| formula | space group | case | method | remark | result | observed |
|---|---|---|---|---|---|---|
| trigonal Al5 In1 N5 Sb1 | P3m1 | - | r2SCAN+rVV10 | doubtful: it includes the strain energy of another functional's geometry | formation energy -1.1 eV/atom | - |
| hexagonal Mg1 Te3 Zn2 | P63mc | keeping the CdZn2Te3 lattice | PBE+D3(BJ) | - | hole mass (harmonic mean over directions) 0.273 m_e | - |
| orthorhombic Co1 Mn1 Ni1 Pt1 | Pmmm | (001)-plane biaxial strain: +1.5% | GGA-PBE | - | lattice constant a 3.736 Å; lattice constant b 3.750 Å; lattice constant c 3.679 Å; density 11.85 g/cm³; mean distance to the nearest neighbour 2.622 Å; shortest distance from Ni to its first shell of neighbours 2.622 Å | - |
| 6H-ZnS | P63mc | - | GGA-PBE | - | volume 20 Å³/atom | ZnS (10-layer polytype, P63mc): volume 19.76 Å³/atom (diffraction) |
| tetragonal Fe1 Ru1 | P4/mmm | -1% [100] uniaxial strain | SevenNet-l3i5 (machine-learned potential) | without LO-TO splitting | highest zone-center phonon 309 cm-1 | - |
| orthorhombic Co1 Ni2 Pd1 | Cmmm | - | MACE-MPA-0 (machine-learned potential) | without LO-TO splitting | highest zone-center phonon 271 cm-1 | - |
| cubic strontium titanium oxide | - | - | GGA-PBE | - | density 4.989 g/cm³; mean distance to the nearest neighbour 2.132 Å; lattice constant a 3.938 Å; mean distance from the Ti site to its 6 nearest neighbours 1.969 Å | density 5.12 g/cm³ (tausonite, cubic perovskite), a = 3.91 Å (single crystal, 298 K, (110)-oriented substrate, X-ray diffraction) |
| orthorhombic C2 Cd3 Te2 Zn3 | Cmm2 | (001)-plane biaxial strain: +3.6% | GGA-PBE | - | lattice constant a 7.495 Å; lattice constant b 8.626 Å; lattice constant c 6.680 Å; density 6.250 g/cm³; mean distance to the nearest neighbour 2.353 Å; shortest distance from Te to its first shell of neighbours 2.849 Å | - |
| monoclinic Ti1 W3 | C2/m | -2% [010] uniaxial strain | GGA-PBEsol | - | density of states within about 0.2 eV of the Fermi level 0.657 states/eV per atom; energy relative to the unstrained cell 5.526 meV/atom; uniaxial stress, positive in tension -5.772 GPa | - |
| orthorhombic Cr1 Mo1 Ru6 | Pmm2 | keeping the CrMoNi6 lattice | SCAN | - | density of states within about 0.2 eV of the Fermi level 0.750 states/eV per atom | - |
| tetragonal lithium gallium oxide | P4/mmm | - | HSE06@PBE | - | calculated band gap 2.4 eV | LiGaO2 (Pna21): band gap 5.2 eV |
| rhombohedral As1 C1 Hf2 Zr1 | R3m | - | PET-MAD-S 1.6 (machine-learned potential) | without LO-TO splitting | highest zone-center phonon 499 cm-1 | - |
| trigonal Mg1 O12 Pb1 Sb4 | P-31m | - | SevenNet-l3i5 (machine-learned potential) | - | formation energy -1.6 eV/atom | - |
| trigonal Nb2 Se5 Te3 W2 | P3m1 | (0001)-plane biaxial strain: -0.5% | rev-vdW-DF2 | doubtful | density of states within about 0.4 eV of the Fermi level 0.434 states/eV per atom | - |
| Cr2Te3 | R-3 | - | PBE+D2 | - | formation energy -0.2 eV/atom | - |
| monoclinic ordered Zr0.5Hf0.5O2 | P21/c | -2.25% [001] uniaxial strain, lateral dimensions fixed | GGA-PBEsol | without LO-TO splitting | highest zone-center phonon 803 cm-1 | - |
| trigonal Mo1 N3 Nb2 | P-3m1 | - | MACE-MPA-0 (machine-learned potential) | doubtful: it relaxed to a cell whose proportions differ from the given one's by over 8% | formation energy -0.7 eV/atom | - |
| monoclinic Na2 Nb1 O6 Ta1 | Pm | - | MACE-MPA-0 (machine-learned potential) | - | formation energy -2.7 eV/atom | - |
| trigonal B2 Ga1 N2 P1 | P3m1 | - | r²SCAN | - | electron effective mass 0.31 m_e | - |
| Mo1 S1 Se1 | - | sheet, biaxially strained in plane by +4.8% | LDA | - | lowest optical phonon at the zone centre (negative if imaginary) 113.7 cm⁻¹ | - |
| rhombohedral Al1 Zn1 | R-3m | - | GGA-PBE | - | volume 16 Å³/atom | - |
| tetragonal Cu1 O4 Sn3 | P4/mmm | - | rev-vdW-DF2 | - | calculated band gap 0.0 eV | - |
| Pd2In2Bi | P3m1 | - | GGA-PBE | - | volume 22 Å³/atom | - |
| monoclinic Hf1 O4 Sn1 | P21/m | - | GGA-PBEsol | - | mean distance from the Sn site to its 4 nearest neighbours 2.071 Å | - |
| Hf2ZrS6 | P-3m1 | +1.5% shear strain between [11-20] and [1-100] | HSE06@PBE | - | calculated band gap 1.7 eV | - |
| ScTlS2 | P63/mmc | +1% biaxial strain in the (10-10) plane | LDA | - | energy relative to the unstrained cell 1.712 meV/atom; mean in-plane stress, positive in tension 1.259 GPa | - |
| fcc cobalt | - | FM | LDA | - | magnetic moment 1.6 μB/atom | Co (fcc, Fm-3m): saturation moment per atom 1.75 μB |
| orthorhombic ordered WS1.5Te0.5 | Pmn21 | - | HSE06@PBE | - | calculated smallest direct gap 1.587 eV | - |
| trigonal Fe2 Ni1 | P-3m1 | - | WC | - | density of states within about 0.2 eV of the Fermi level 1.257 states/eV per atom; mean Fermi velocity 2.634 10⁵ m/s; spin polarisation near the Fermi level -62.27 %; largest spin moment on one atom 2.535 μB | - |
| orthorhombic Co1 H6 Ti2 Y1 | Amm2 | - | r²SCAN | - | density of states within about 0.2 eV of the Fermi level 0.428 states/eV per atom | - |
| cubic Cr3 Hf1 N4 | Pm-3m | - | GGA-PBEsol | not the ground state | lowest optical phonon at the zone centre (negative if imaginary) 133.8 cm⁻¹ | - |
| IrPb | Pm-3m | - | r²SCAN | - | volume 19 Å³/atom | IrPb (P63/mmc): volume 19.21 Å³/atom (diffraction) |